| Formula | Symmetry | Case | Functional | Remark | Result | experimental value |
|---|---|---|---|---|---|---|
| Ca₃AlAs₃ | #62 | temperature: 300 | DFT-HSE06 | - | HSE06 BTE lattice thermal conductivity κL in the best-conducting direction at 300 K 3.47 W m-1 K-1; average lattice thermal conductivity without isotope scattering at 300 K from the Boltzmann transport equation using HSE06 2.22 W m-1 K-1; four-phonon scattering fraction for heat-carrying phonons at 300 K (BTE, HSE06) 6.5 %; MFP below which phonons contribute 50% of κ_lat at 300 K (HSE06, BTE) 14.8 nm; lattice thermal conductivity κa at 300 K (Boltzmann transport, HSE06 hybrid functional) 1.69 W m-1 K-1; BTE-calculated LTC along the b axis at 300 K using HSE06 3.47 W m-1 K-1 | - |
| Cd₂GeO₄ | #74 | - | DFT-HSE06 | - | HSE06 BTE lattice thermal conductivity κL in the best-conducting direction at 300 K 6.51 W m-1 K-1 | - |
| AgCuCdSnSe₄ | #82 | - | DFT-HSE06 | - | HSE06 BTE lattice thermal conductivity κL in the best-conducting direction at 300 K 2.12 W m-1 K-1 | - |
| Be₂PN₃ | #36 | - | DFT-HSE06 | - | HSE06 BTE lattice thermal conductivity κL in the best-conducting direction at 300 K 143.78 W m-1 K-1 | - |
| In2AsP | P-4m2 | - | DFT-HSE06 | - | HSE06 BTE lattice thermal conductivity κL in the best-conducting direction at 300 K 49.05 W m-1 K-1 | - |
| Mg6Se5S | C2/m | - | DFT-HSE06 | - | HSE06 BTE lattice thermal conductivity κL in the best-conducting direction at 300 K 5.04 W m-1 K-1 | - |
| Hg₂BeTe₃ | #36 | temperature: 300 | DFT-HSE06 | - | HSE06 BTE lattice thermal conductivity κL in the best-conducting direction at 300 K 1.53 W m-1 K-1; average lattice thermal conductivity without isotope scattering at 300 K from the Boltzmann transport equation using HSE06 1.31 W m-1 K-1; four-phonon scattering fraction for heat-carrying phonons at 300 K (BTE, HSE06) 22.5 %; MFP below which phonons contribute 50% of κ_lat at 300 K (HSE06, BTE) 131.6 nm; lattice thermal conductivity κa at 300 K (Boltzmann transport, HSE06 hybrid functional) 1.13 W m-1 K-1; BTE-calculated LTC along the b axis at 300 K using HSE06 1.26 W m-1 K-1 | - |
| ZnAlSbTe | Pmn21 | temperature: 300 | DFT-HSE06 | - | HSE06 BTE lattice thermal conductivity κL in the best-conducting direction at 300 K 14.73 W m-1 K-1; average lattice thermal conductivity without isotope scattering at 300 K from the Boltzmann transport equation using HSE06 14.38 W m-1 K-1; four-phonon scattering fraction for heat-carrying phonons at 300 K (BTE, HSE06) 13.5 %; MFP below which phonons contribute 50% of κ_lat at 300 K (HSE06, BTE) 233.2 nm; lattice thermal conductivity κa at 300 K (Boltzmann transport, HSE06 hybrid functional) 14.73 W m-1 K-1; BTE-calculated LTC along the b axis at 300 K using HSE06 13.27 W m-1 K-1 | - |
| AgAl3As2Te2 | P-4m2 | temperature: 300 | DFT-HSE06 | - | HSE06 BTE lattice thermal conductivity κL in the best-conducting direction at 300 K 4.33 W m-1 K-1; average lattice thermal conductivity without isotope scattering at 300 K from the Boltzmann transport equation using HSE06 3.41 W m-1 K-1; four-phonon scattering fraction for heat-carrying phonons at 300 K (BTE, HSE06) 19.3 %; MFP below which phonons contribute 50% of κ_lat at 300 K (HSE06, BTE) 22.1 nm; lattice thermal conductivity κa at 300 K (Boltzmann transport, HSE06 hybrid functional) 4.33 W m-1 K-1; BTE-calculated LTC along the b axis at 300 K using HSE06 4.33 W m-1 K-1 | - |
| CaBi₂Ta₂O₉ | #36 | - | DFT-HSE06 | - | HSE06 BTE lattice thermal conductivity κL in the best-conducting direction at 300 K 2.01 W m-1 K-1 | - |
| CuSnON | #26 | - | DFT-HSE06 | - | HSE06 BTE lattice thermal conductivity κL in the best-conducting direction at 300 K 10.47 W m-1 K-1; κL enhancement of the isotopically pure crystal over natural abundance at 300 K in HSE06 2.1 % | - |
| Ag₂CdSnTe₄ | #121 | - | DFT-HSE06 | - | HSE06 BTE lattice thermal conductivity κL in the best-conducting direction at 300 K 1.80 W m-1 K-1; κL enhancement of the isotopically pure crystal over natural abundance at 300 K in HSE06 0.44 % | - |
| Ca5Al2Sb6 | Pbam | temperature: 300 | DFT-HSE06 | - | HSE06 BTE lattice thermal conductivity κL in the best-conducting direction at 300 K 2.43 W m-1 K-1; average lattice thermal conductivity without isotope scattering at 300 K from the Boltzmann transport equation using HSE06 1.58 W m-1 K-1; four-phonon scattering fraction for heat-carrying phonons at 300 K (BTE, HSE06) 7.7 %; MFP below which phonons contribute 50% of κ_lat at 300 K (HSE06, BTE) 15.3 nm; lattice thermal conductivity κa at 300 K (Boltzmann transport, HSE06 hybrid functional) 1.17 W m-1 K-1; BTE-calculated LTC along the b axis at 300 K using HSE06 1.10 W m-1 K-1 | thermal conductivity 1.5 W/(m K) (polycrystal, 305 K, less the electrons' part) |
| La₂NiTiO₆ | #14 | temperature: 300 | DFT-HSE06 | without scattering by spins | HSE06 BTE lattice thermal conductivity κL in the best-conducting direction at 300 K 4.35 W m-1 K-1; average lattice thermal conductivity without isotope scattering at 300 K from the Boltzmann transport equation using HSE06 4.08 W m-1 K-1; lattice thermal conductivity κa at 300 K (Boltzmann transport, HSE06 hybrid functional) 4.33 W m-1 K-1; BTE-calculated LTC along the b axis at 300 K using HSE06 3.56 W m-1 K-1; lattice thermal conductivity along the c axis at 300 K (BTE, HSE06) 4.35 W m-1 K-1 | - |
| CaTa4VO12 | P1 | temperature: 300 | DFT-HSE06 | without scattering by spins | HSE06 BTE lattice thermal conductivity κL in the best-conducting direction at 300 K 4.24 W m-1 K-1; average lattice thermal conductivity without isotope scattering at 300 K from the Boltzmann transport equation using HSE06 3.56 W m-1 K-1; lattice thermal conductivity κa at 300 K (Boltzmann transport, HSE06 hybrid functional) 3.92 W m-1 K-1; BTE-calculated LTC along the b axis at 300 K using HSE06 3.94 W m-1 K-1; lattice thermal conductivity along the c axis at 300 K (BTE, HSE06) 2.82 W m-1 K-1 | - |
| CdInAsS | #160 | - | DFT-HSE06 | - | HSE06 BTE lattice thermal conductivity κL in the best-conducting direction at 300 K 14.92 W m-1 K-1 | - |
| MgGeAs2 | I-42d | - | DFT-HSE06 | - | HSE06 BTE lattice thermal conductivity κL in the best-conducting direction at 300 K 17.16 W m-1 K-1 | - |
| Sr₂FeAlO₆ | #225 | temperature: 300 | DFT-HSE06 | without scattering by spins | HSE06 BTE lattice thermal conductivity κL in the best-conducting direction at 300 K 8.91 W m-1 K-1; average lattice thermal conductivity without isotope scattering at 300 K from the Boltzmann transport equation using HSE06 8.93 W m-1 K-1; lattice thermal conductivity κa at 300 K (Boltzmann transport, HSE06 hybrid functional) 8.91 W m-1 K-1; BTE-calculated LTC along the b axis at 300 K using HSE06 8.91 W m-1 K-1; lattice thermal conductivity along the c axis at 300 K (BTE, HSE06) 8.91 W m-1 K-1 | - |
| CuIn₂PS₂ | #119 | temperature: 300 | DFT-HSE06 | - | HSE06 BTE lattice thermal conductivity κL in the best-conducting direction at 300 K 8.94 W m-1 K-1; average lattice thermal conductivity without isotope scattering at 300 K from the Boltzmann transport equation using HSE06 8.42 W m-1 K-1; four-phonon scattering fraction for heat-carrying phonons at 300 K (BTE, HSE06) 20.3 %; MFP below which phonons contribute 50% of κ_lat at 300 K (HSE06, BTE) 228.6 nm; lattice thermal conductivity κa at 300 K (Boltzmann transport, HSE06 hybrid functional) 8.94 W m-1 K-1; BTE-calculated LTC along the b axis at 300 K using HSE06 8.94 W m-1 K-1 | - |
| Cu₂ZnSiSe₂S₂ | #5 | - | DFT-HSE06 | - | HSE06 BTE lattice thermal conductivity κL in the best-conducting direction at 300 K 5.12 W m-1 K-1 | - |
| TiOSe | #198 | temperature: 300 | DFT-HSE06 | - | HSE06 BTE lattice thermal conductivity κL in the best-conducting direction at 300 K 8.40 W m-1 K-1; average lattice thermal conductivity without isotope scattering at 300 K from the Boltzmann transport equation using HSE06 8.53 W m-1 K-1; four-phonon scattering fraction for heat-carrying phonons at 300 K (BTE, HSE06) 2.6 %; MFP below which phonons contribute 50% of κ_lat at 300 K (HSE06, BTE) 46.8 nm; lattice thermal conductivity κa at 300 K (Boltzmann transport, HSE06 hybrid functional) 8.40 W m-1 K-1; BTE-calculated LTC along the b axis at 300 K using HSE06 8.40 W m-1 K-1 | - |
| Sc₂ZrO₅ | #36 | - | DFT-HSE06 | - | HSE06 BTE lattice thermal conductivity κL in the best-conducting direction at 300 K 14.58 W m-1 K-1; κL enhancement of the isotopically pure crystal over natural abundance at 300 K in HSE06 0.51 % | - |
| HfVO₄ | #12 | temperature: 300 | DFT-HSE06 | without scattering by spins | HSE06 BTE lattice thermal conductivity κL in the best-conducting direction at 300 K 10.41 W m-1 K-1; average lattice thermal conductivity without isotope scattering at 300 K from the Boltzmann transport equation using HSE06 7.85 W m-1 K-1; lattice thermal conductivity κa at 300 K (Boltzmann transport, HSE06 hybrid functional) 7.45 W m-1 K-1; BTE-calculated LTC along the b axis at 300 K using HSE06 10.41 W m-1 K-1; lattice thermal conductivity along the c axis at 300 K (BTE, HSE06) 6.13 W m-1 K-1 | - |
| AcN | #186 | - | DFT-HSE06 | - | HSE06 BTE lattice thermal conductivity κL in the best-conducting direction at 300 K 40.79 W m-1 K-1 | - |